[r²SCAN+U] trirutile-type nickel tantalate: maximum local magnetic moment = 1.71 μ_B, saturation magnetic polarisation Js = 0.00 T, energy by which FM order is favored over the best competing order = -4 meV per magnetic atom; vs measured: ordered moment = 1.6 μB (for Ni, 1.5 K, neutron powder diffraction)
[the study of a defect (r²SCAN, against HSE06's band edges)] delafossite silver aluminate [R-3m], point defect Va_Ag: E_f(defect) at EF = (EV + EC)/2 for the most favorable chemical potentials = 0.84 eV
[G0W0@HSE06 with spin-orbit coupling] orthorhombic As2Au2CaSr [Pmma], start: HSE06: G0W0 class margin = 0.82 eV, E_inv (G0W0, negative for inverted bands) = -0.82 eV, lasting inversion energy from one-shot GW = -0.82 eV
[r²SCAN+rVV10] triclinic GeOS4V3 [P-1]: E_f = -1.26 eV/atom